Ca$_3$Cu$_2$Mg in #123 was studied in r2SCAN, where its volume equals 25 Å³ per atom.
CoH$_6$Y in #166 was studied in SevenNet-l3i5 (machine-learned potential), where its elastic constant C44 equals 20.28 GPa, its Poisson's ratio (Hill average) equals 0.356, its longitudinal speed of sound in a polycrystal equals 5.504 km/s, its transverse speed of sound in a polycrystal equals 2.604 km/s and its elastic Debye temperature equals 449.4 K.
Cd$_6$SSe$_2$Te$_3$ in #6 was studied in AM05, where its calculated smallest direct gap equals 0.406 eV.
Within r2SCAN, CaRu2P2 in I4/mmm (on the lattice of CaCo2P2) is found to have a mean distance to the nearest neighbour of 2.403 Å and a mean distance from the Ru site to its 4 nearest neighbours of 2.263 Å.
Within PBEsol, Se$_5$SnZn$_4$ in #82 is found to have a hole mass (harmonic mean over directions) of 0.855 m_e, a shear modulus (Hill average) of 6.87 GPa, a Young's modulus (Hill average) of 19.80 GPa, an elastic constant C11 of 64.63 GPa and an elastic constant C12 of 50.80 GPa.
O$_2$TeY$_2$ in #139 (-0.8% uniaxial strain parallel to [100]) was studied in r2SCAN, where its energy relative to the unstrained cell equals 0.751 meV/atom and its uniaxial stress, positive in tension equals -1.462 GPa.
Ta$_2$W$_3$ in #166 was studied in HSE06, where its formation energy equals -0.1 eV per atom.
Within HSE06+D3(BJ), GeSe in #2 is found to have a calculated band gap of 0.0 eV. Experimentally, GeSe (Pnma) has a band gap of 1.13 eV (single crystal, room-temperature absorption).
Within r2SCAN+rVV10, KLi$_2$RbSe$_2$ in #99 is found to have a formation energy of -1.4 eV per atom.
Within r2SCAN, Ag$_2$SeSiTe$_2$ in #36 is found to have a hole mass (harmonic mean over directions) of 0.594 m_e.
Ga5AlN2P4 in P3m1 was studied in PET-OMat-S+D3(BJ) (machine-learned potential), where its lowest optical phonon at the zone centre (negative if imaginary) equals 48.28 cm⁻¹.
Within rev-vdW-DF2, Cd$_3$HgSTe$_3$ in #160 (remark: without LO-TO splitting) is found to have a highest zone-center phonon of 252 cm⁻¹.
HfZrAu2 in P4mm was studied in PBEsol, where its lowest optical phonon at the zone centre (negative if imaginary) equals 95.78 cm⁻¹.
AlIrPdZr in #216 was studied in PET-MAD-S 1.6 (machine-learned potential), where its formation energy equals -0.9 eV per atom.
Within r2SCAN+SOC, HfMo$_2$P$_4$Ta in #38 is found to have a volume of 16 Å³ per atom.
AlBGa$_3$N$_5$ in #160 was studied in HSE06, where its calculated band gap equals 3.8 eV.
Within HSE06, Co$_3$In$_2$W in #123 is found to have a formation energy of 0.5 eV per atom.
CuBTeSe in Cc was studied in PBEsol+U, where its transverse speed of sound in a polycrystal equals 2.717 km/s and its elastic Debye temperature equals 337.4 K.
Within r2SCAN+D3(BJ)-ATM, GeHfO$_7$SiSn in #1 is found to have a volume of 13 Å³ per atom.
Within PBEsol on HSE06 bands with spin–orbit coupling, hexagonal TeZn in #186 is found to have an electron mobility at 300 K (mean over directions) of 1190 cm²/(V s), an electron mobility at 300 K (in the basal plane) of 1114 cm²/(V s), an electron mobility at 300 K (along c) of 1341 cm²/(V s), a hole mobility at 300 K (mean over directions) of 150.7 cm²/(V s), a hole mobility at 300 K (in the basal plane) of 180.2 cm²/(V s) and a hole mobility at 300 K (along c) of 91.80 cm²/(V s). As measured, TeZn (F-43m) has an electron mobility of 340 cm²/(V s) (298 K), a hole mobility of 0.01 m²/(V s) (300 K, p-type) and a hole mobility of 100 cm²/(V s) (298 K). As measured, TeZn (phase not stated) has an electron mobility of 340 cm²/(V s) (single crystal, n-type, strongly illuminated). As measured, TeZn (zincblende, F-43m) has an electron mobility of 340 cm²/(V s) (300 K, intrinsic).
Within r2SCAN, Ca$_4$SeTe$_3$ in #65 is found to have a bulk modulus of 42 GPa.
Within r2SCAN+SOC, C$_3$HfTaV in #44 is found to have a volume of 11 Å³ per atom.
BaIn$_2$Y in #123 was studied in r2SCAN, where its volume equals 32 Å³ per atom.
Within HISS, HgZnTe2 in I-42d (at 3 GPa) is found to have a calculated band gap of 1.6 eV.